PBE gives CoPd3GeSi3 (space group Pm) a unit-cell edge length a of 5.611 angstrom, a b of 3.386 angstrom, a c-axis length of 6.142 angstrom, a calculated density of 7.615 g/cm3, an average nearest-neighbour interatomic distance of 2.401 angstrom and a β (conventional cell) of 90.45 deg. PBE predicts that niobium manganese carbide (Nb7Mn6C8) (space group P6/m) has a unit-cell edge length a of 9.608 angstrom and a c-axis length of 3.014 angstrom. PBE+D3(BJ) gives HfPtS4 (space group P2/m) (+0.75% biaxial strain in the (100) plane) a unit-cell edge length a of 5.586 angstrom, a b of 3.623 angstrom, a c-axis length of 5.927 angstrom, a calculated density of 6.952 g/cm3, an average nearest-neighbour interatomic distance of 2.449 angstrom and a d_min(Pt–first shell) of 2.423 angstrom. PBEsol predicts that InGaN2 (space group P3m1) has a unit-cell edge length a of 3.354 angstrom, a c-axis length of 16.50 angstrom, a calculated density of 6.585 g/cm3, an average nearest-neighbour interatomic distance of 2.015 angstrom, a d_min(N–first shell) of 1.924 angstrom and a maximum first-shell bond length around nitrogen of 2.174 angstrom. PBEsol gives shandite Co3Sn2S2 (no spin) a unit-cell edge length a of 5.284 angstrom, a c-axis length of 12.98 angstrom, a calculated density of 7.592 g/cm3 and an average nearest-neighbour interatomic distance of 2.281 angstrom. Measurements on Co3Sn2S2 (rhombohedral, R-3m) find a density of 7.29 g/cm³ (123 K, calculated from X-ray cell). Measurements on Co3Sn2S2 (R-3m) find a = 5.364, c = 13.166 Å (298 K, neutron powder diffraction). PBE predicts that potassium tantalum niobium oxide (K2TaNbO6) (space group P4mm) (+2% biaxial strain in the (001) plane) has a unit-cell edge length a of 4.092 angstrom, a c-axis length of 8.062 angstrom, a calculated density of 5.512 g/cm3, an average nearest-neighbour interatomic distance of 2.152 angstrom, a d_min(Nb–first shell) of 1.909 angstrom and a maximum first-shell bond length around niobium of 2.118 angstrom. PBE gives HfZr2SiO8 (space group I-4) (at 10 GPa) a unit-cell edge length a of 4.922 angstrom, a c-axis length of 10.32 angstrom, a calculated density of 6.866 g/cm3, an average nearest-neighbour interatomic distance of 1.876 angstrom, a d_min(Si–first shell) of 1.666 angstrom and a maximum first-shell bond length around silicon of 1.666 angstrom. PBEsol gives Sr6CN2Te (space group P4/mmm) (at 2 GPa) a unit-cell edge length a of 4.943 angstrom, a c-axis length of 9.974 angstrom, a calculated density of 4.724 g/cm3, an average nearest-neighbour interatomic distance of 2.670 angstrom, a d_min(N–first shell) of 2.471 angstrom and a maximum first-shell bond length around nitrogen of 2.516 angstrom. PBEsol gives TiNbSiGe (space group Pmm2) a unit-cell edge length a of 3.557 angstrom, a b of 7.570 angstrom, a c-axis length of 4.599 angstrom, a calculated density of 6.478 g/cm3 and an average nearest-neighbour interatomic distance of 2.591 angstrom. PBE predicts that intermetallic Zr2Ni8AgGa (space group R3m) (-2% biaxial strain in the (0001) plane) has a unit-cell edge length a of 4.732 angstrom, a c-axis length of 23.99 angstrom, a calculated density of 8.882 g/cm3, an average nearest-neighbour interatomic distance of 2.503 angstrom, a d_min(Zr–first shell) of 2.774 angstrom and a maximum first-shell bond length around zirconium of 2.967 angstrom. PBE predicts that indium aluminum oxide (InAlO3) (space group Imma) has a unit-cell edge length a of 5.309 angstrom, a b of 7.600 angstrom, a c-axis length of 5.109 angstrom, a calculated density of 6.116 g/cm3, an average nearest-neighbour interatomic distance of 1.959 angstrom and a d_min(O–first shell) of 1.908 angstrom. PBE+D3(BJ) gives AgO4I (space group I-42m) a unit-cell edge length a of 5.219 angstrom and a calculated density of 5.052 g/cm3. In experiments on AgO4I (I41/a), the density is 5.57 g/cm³.